With r2SCAN, we obtain for CaIrPtGa₂ (space group P4/nmm) a modulus of rigidity (G) of 31.1 GPa, a Young modulus of 86.0 GPa, a Poisson's coefficient ν of 0.38, a calculated density of 10.2 g/cc, a K of 122 GPa and an A^U of 0.25.
Calculations on SrRu₂Ga₂B (space group P4/mmm) with r2SCAN yield a Ru quadrupolar coupling constant CQ (absolute value) of 82.0 MHz, a highest-frequency Ru NQR line of 21.8 MHz, an EFG Vzz (Ga) of -0.32 ×10²¹ V/m², a quadrupole asymmetry parameter for gallium of 0.00, a Ga quadrupolar coupling constant CQ (absolute value) of 1.32 MHz and a highest-frequency Ga NQR line of 0.662 MHz.
Calculations on Hg₁₂SnF₇ (space group P1) with r2SCAN+rVV10 yield a mean atomic volume of 21 Å^3/atom.
With r2SCAN, we obtain for Sr₂CuTaO₆ (space group Fm3̄m) a mean atomic volume of 12 Å^3/atom.
With r2SCAN, we obtain for ZrNiPtZn (space group I4̄m2) an EFG Vzz (Zr) of 0.96 ×10²¹ V/m², a quadrupole asymmetry parameter for zirconium of 0.00, a Zr quadrupolar coupling constant CQ (absolute value) of 4.08 MHz, a highest-frequency Zr NQR line of 1.22 MHz, an EFG Vzz (Ni) of -4.57 ×10²¹ V/m² and a quadrupole asymmetry parameter for nickel of 0.00.
Calculations on GaSnBi₂ (space group P4/mmm) with r2SCAN+rVV10 yield a hyperbolic bandwidth of 0.00 eV and an average interband contribution to Im(ε) in the 800–2500 nm range of 61.
Calculations on KHg₂(SO₃)Cl₃ (space group Cmc2₁) with r2SCAN+rVV10 yield an electron effective mass along c of 0.94 m₀, an effective mass of electrons along the crystallographic a axis of 0.95 m₀ and an electron effective mass along b of 15 m₀.
Calculations on Y₃ScZn₂ (space group P4/mmm) with r2SCAN yield a mean atomic volume of 25 Å^3/atom.
Calculations on Mg3Rh (space group P63/mmc) with r2SCAN yield a mean Bader charge on magnesium atoms of 1.43 e and a mean Bader charge on rhodium atoms of -4.30 e.
Calculations on Rb₂Na₂SeS (space group P4mm) with r2SCAN+rVV10 yield a formation energy per atom of -1.3 eV per atom.
Calculations on MgMnV2O6 (space group C2/c) with r2SCAN+U yield an E_hull of 67 meV per atom and a calculated density of 3.99 g/cc.
With r2SCAN, we obtain for TlTaSi₃O₉ (space group P6̄c2) an avg. Bader vol. (Tl) of 30.8 Å3, an avg. Bader vol. (Ta) of 8.8 Å3, an avg. Bader vol. (Si) of 2.8 Å3 and an avg. Bader vol. (O) of 16.4 Å3.
With r2SCAN, we obtain for Co₄ZnAl₅ (space group P4/mmm) a reflectance trough wavelength of 610 nm and a reflectance at the dip of 51 %.
Calculations on BiSb₃ (space group Pmm2) with r2SCAN+rVV10 yield a reflectance at 450 nm of 80 %, a reflectance at 550 nm of 79 %, a reflectance at 633 nm of 76 % and a reflectance at 650 nm of 75 %.
With r2SCAN, we obtain for La₃Ir (space group Pnma) a mean Bader charge on lanthanum atoms of 0.74 e and a mean Bader charge on iridium atoms of -2.23 e.
Calculations on Mg2Pt6B (space group P4/mmm) with r2SCAN yield a C11 of 322 GPa, a C12 of 105 GPa, a C13 of 163 GPa, a C33 of 272 GPa, a C44 of 72.3 GPa and a C66 of 23.6 GPa.
With r2SCAN, we obtain for Sc4Zn2In5 (space group P2/m) a number of 3d electrons per scandium atom in filled states of 2.0, a band center ε_3d − EF of occupied Sc states of -1.56 eV, a number of 3d electrons per zinc atom in filled states of 9.9, a band center ε_3d − EF of occupied Zn states of -7.48 eV, a number of 5s electrons per indium atom in filled states of 1.2 and a band center ε_5s − EF of occupied In states of -5.72 eV.
With r2SCAN, we obtain for V2Ga5 (space group P4/mbm) a formation energy per atom of -0.3 eV per atom. Experiment gives it a formation enthalpy of -0.172 eV/atom (powder, 298 K, direct synthesis calorimetry).
With r2SCAN, we obtain for La2ZrIr4Ge3 (space group P-4m2) a mean atomic volume of 19 Å^3/atom.
With r2SCAN+rVV10, we obtain for Ba₂AlSnS₅ (space group Cmc2₁) a first-neighbor distance r(Al–S) of 2.21 angstrom, a first-neighbor distance r(Sn–S) of 2.50 angstrom and a first-neighbor distance r(Ba–S) of 3.10 angstrom.
Calculations on CaY₂S₄ (space group Pnma) with r2SCAN with spin–orbit coupling yield a spin-splitting energy ΔE (VB) of 0.00 meV, a valence-band spin-splitting coefficient α of 0.00 eV Å, a spin-splitting energy ΔE (CB) of 0.00 meV and a linear spin-splitting coefficient of the conduction band of 0.00 eV Å.
Calculations on CuZnIrO₄ (space group Imma) with r2SCAN+U yield a number of 2p electrons per oxygen atom in filled states of 5.1 and a band center ε_2p − EF of occupied O states of -4.69 eV.
Calculations on Pd₂CuGa (space group I4/mmm) with r2SCAN yield a bare plasma frequency ωpl of 7.09 eV, an rms band velocity at the Fermi level of 10.7 ×10⁵ m/s, a ρλ of 10.6 ×10⁻¹⁶ Ω m², a smallest intraband plasma frequency of 6.08 eV, a max. plasma freq. of 8.77 eV and a best-axis ρλ of 7.12 ×10⁻¹⁶ Ω m².
With r2SCAN, we obtain for YPt₃Al₉ (space group R32) a reflectance at 450 nm of 49 %, a reflectance at 550 nm of 46 %, a reflectance at 633 nm of 49 % and a reflectance at 650 nm of 49 %.